We ran DD-RSH-CAM on defect chalcopyrite zinc indium selenide (against: water) and found that its calculated band gap by DD-RSH-CAM is 2.40 eV. When it is measured, the band gap is 1.82 eV.